DFT results

When Ga2Al4AsP5 in P3m1 is calculated with PBEsol, the frequency of the lowest Γ-point optical mode (negative values denote imaginary frequencies) is 46.00 cm⁻¹, the ⟨ε∞⟩ is 9.314 and the zero-frequency electronic refractive index (directional average) is 3.052.
When ordered Mg0.5Hg0.25Zn0.25Se0.75S0.25 in Cm is calculated with HSE06, the mean atomic volume is 25.3 A^3/atom.
When Ta2W3Ge in Cmmm is calculated with BEEF-vdW, the mean density of states in a window of roughly ±0.2 eV centred on EF is 0.544 states/eV per atom.
We ran HSE06+D3 on C6H10N2O4 in Ibam (at 6 gigapascals) and found that its lattice parameter a is 8.063 angstrom, its unit-cell edge length b is 11.93 angstrom, its lattice constant c is 6.277 angstrom, its calculated density is 1.916 g/cc, its nearest-neighbor distance averaged over all atoms is 1.121 angstrom and its shortest O–neighbor distance in the first coordination shell is 1.254 angstrom. Measurements on C6H10N2O4 (Ibam) find a = 8.251, b = 12.409, c = 7.026 Å (single crystal, 293 K, single-crystal X-ray diffraction, on the paper's own axes).
We ran PBEsol on MnAg6Pt2 in Immm (ferromagnetic order) and found that its mean density of states in a window of roughly ±0.4 eV centred on EF is 0.308 states/eV per atom, its spin polarization near the Fermi level is -4.84 % and its maximum atom-resolved spin moment is 3.984 Bohr magnetons.
We ran PBEsol on PbZn2STe2 in Imm2 and found that its calculated Eg^dir is 1.192 eV.
We ran PBEsol on ordered PbSe0.5Te0.5 in P4/mmm (remark: doubtful: the gap is so narrow that the bands may be crossed or inverted) and found that its calculated Eg^dir is 0.102 eV. As measured, PbSe0.5Te0.5 (alloy, Fm-3m) has a band gap of 0.3 eV (300 K, optical gap).
When CaNiSb2 in P4/nmm is calculated with PBEsol+DMFT, the calculated band-gap energy is 0.00 eV.
When Na2MgH4 in I4/mmm is calculated with LDA, the calculated band-gap energy is 3.14 eV.
We ran SevenNet-0 (machine-learned potential) on Hf4FeCu3 in P4/mmm and found that its arithmetic mean of the Voigt and Reuss shear moduli is 25.09 GPa, its Young's modulus (Voigt–Reuss–Hill average) is 70.60 GPa, its elastic modulus C11 is 158.6 GPa, its elastic modulus C12 is 121.5 GPa, its elastic modulus C13 is 112.5 GPa and its elastic modulus C33 is 137.8 GPa.
We ran HSE03 on MnFe8Ni3 in Pmmm (at 2.5 gigapascals) and found that its mean density of states in a window of roughly ±0.4 eV centred on EF is 0.334 states/eV per atom, its spin polarization near the Fermi level is -25.14 % and its maximum atom-resolved spin moment is 3.907 Bohr magnetons.
We ran r2SCAN on AgAlO2 in I-42d and found that its mean atomic volume is 12.7 A^3/atom. Measurements on AgAlO2 (P63/mmc) find a volume of 11.09 Å³/atom (diffraction).
When Cs2KRbS6 in Cm is calculated with HSE06, the calculated Eg^dir is 2.659 eV.
When Mg6SnSiNF in F-43m (-2.4% uniaxial strain along [111]) is calculated with r2SCAN, the lattice parameter a is 8.652 angstrom, the calculated density is 3.341 g/cc, the nearest-neighbor distance averaged over all atoms is 2.285 angstrom, the shortest Mg–neighbor distance in the first coordination shell is 2.080 angstrom, the longest Mg–neighbour distance in the first coordination sphere is 2.254 angstrom and the average transverse strain is 0.569 %.
When C12Cl8N4S2 in C2/m is calculated with LDA (remark: doubtful: it includes the strain energy of another functional's geometry), the heat of formation is 0.14 eV atom⁻¹.
We ran EAM (force field) on Fe2Pt2Ni3 in Cmmm (uniaxially strained by +1% along [100]) and found that its mean atomic volume is 11.8 A^3/atom.